We ran PET-OMat-S+D3(BJ) (machine-learned potential) on SnSiO4 (C2, no. 5) and found that its V/N is 17.6 Å^3/atom.
We ran PBE+D3(BJ) on wurtzite cadmium selenide (P63mc, no. 186) (-1.6% biaxial strain in the (11-20) plane) and found that its V/N is 28.5 Å^3/atom. As measured, unstrained CdSe (P63mc) has a volume of 28.05 Å³/atom (diffraction).
When Sn4CdZnO6 (Cm, no. 8) (-0.75% biaxial strain in the (010) plane) is calculated with GGA-PBE, the V/N is 17.7 Å^3/atom.
When GeC3 (Imm2, no. 44) is calculated with vdW-DF, the V/N is 9.2 Å^3/atom.
We ran GGA-PBEsol on ZnMg3Te4 (R-3m, no. 166) and found that its V/N is 25.0 Å^3/atom.
When rosiaite (lead metaantimonate) is calculated with GGA-PBE, the V/N is 15.2 Å^3/atom. Measurements on PbSb2O6 (P-31m) find a volume of 14.49 Å³/atom (diffraction).
When Ni2SmSi3 (P6/mmm, no. 191) is calculated with PET-OMat-S (machine-learned potential), the V/N is 14.5 Å^3/atom.
We ran rigid-ion Morse (force field) on orthorhombic tridymite (silicon dioxide) (C2221, no. 20) and found that its V/N is 15.2 Å^3/atom. Experiment gives it a volume of 15.08 Å³/atom (diffraction).
When Co3Fe (Pm-3m, no. 221) is calculated with MACE-MPA-0 (machine-learned potential), the V/N is 11.3 Å^3/atom.
When Cd3STe2 (Cm, no. 8) is calculated with r²SCAN, the V/N is 31.7 Å^3/atom.
When CoAl (P213) is calculated with GGA-PBE, the V/N is 12.1 Å^3/atom.
We ran GGA-PBEsol on Co4NbTa (P-6m2, no. 187) and found that its V/N is 12.2 Å^3/atom.
When Ti3ScC4 (Cmmm, no. 65) is calculated with GGA-PBEsol, the V/N is 10.4 Å^3/atom.
When Bi2PbS2Te2 (I-4m2, no. 119) is calculated with GGA-PBE, the V/N is 31.5 Å^3/atom.
We ran PBE+D3(BJ) on corundum-type indium(III) oxide (R-3c, no. 167) (+1% biaxial strain in the (11-20) plane) and found that its V/N is 13.4 Å^3/atom. Experimentally, unstrained In2O3 (R-3c) has a volume of 12.61 Å³/atom (diffraction).
We ran r2SCAN+D3(BJ) on MoWS2Se2 (Pm, no. 6) (+1% biaxial strain in the (001) plane) and found that its V/N is 19.5 Å^3/atom.
We ran GGA-PBE on GaInN2 (P-4m2, no. 115) and found that its V/N is 13.8 Å^3/atom.
We ran GGA-PBE on Bi4InGa3 (Cm, no. 8) and found that its V/N is 35.1 Å^3/atom.
We ran r2SCAN+rVV10 on Al2InSc3N6 (C2, no. 5) (-3% uniaxial strain along [001]) and found that its V/N is 10.4 Å^3/atom.
When Ag3LiO2 (R-3m, no. 166) (at 7.5 GPa) is calculated with GGA-PBEsol, the V/N is 14.4 Å^3/atom. Experimentally, Ag3LiO2 (Ibam) at ambient pressure has a volume of 14.10 Å³/atom (diffraction).
We ran revPBE on AlInSb2 (P3m1, no. 156) and found that its V/N is 34.2 Å^3/atom.
When potassium arsenite (KAsO2) (R-3m, no. 166) is calculated with GGA-PBEsol, the V/N is 14.1 Å^3/atom. When KAsO2 (Pbcm) is measured, the volume is 18.03 Å³/atom (diffraction).
When TiWS2Se2 (P3m1, no. 156) (at 6 GPa) is calculated with r2SCAN+rVV10, the V/N is 18.1 Å^3/atom.
When IrSrBa2O6 (Fm-3m, no. 225) (-3% uniaxial strain along [001]) is calculated with PET-OMat-S (machine-learned potential) (remark: not the ground state), the V/N is 15.9 Å^3/atom. In the lab, unstrained IrSrBa2O6 (R-3m) shows a volume of 15.63 Å³/atom (298 K, diffraction).
We ran GGA-PBEsol on CuNiCo2 (Pmm2, no. 25) and found that its V/N is 10.6 Å^3/atom.
When cubic PZO (Pm-3m, no. 221) is calculated with TPSS, the V/N is 14.4 Å^3/atom. Experiment gives PbZrO3 (Pbam) a volume of 14.25 Å³/atom (300 K, diffraction).
When Zr3HfN4 (Cmmm, no. 65) is calculated with MACE-MPA-0 (machine-learned potential), the V/N is 12.1 Å^3/atom.
We ran PET-MAD-S 1.6 (machine-learned potential) on Pd3CoGeSi3 (Pm, no. 6) (at 4 GPa) and found that its V/N is 13.9 Å^3/atom.
When Sn4Cd2S3Se3 (P2/m, no. 10) (+1% biaxial strain in the (100) plane) is calculated with GGA-PBEsol, the V/N is 24.0 Å^3/atom.
When TiVSi2 (Cmmm) (at 8 GPa) is calculated with GGA-PBE, the V/N is 13.1 Å^3/atom.
We ran BLYP on InSc4N5 (R-3m, no. 166) (+0.8% biaxial strain in the (0001) plane) and found that its V/N is 12.4 Å^3/atom.
When AlCu6Ir (R-3m, no. 166) is calculated with MACE-MPA-0 (machine-learned potential), the V/N is 12.6 Å^3/atom.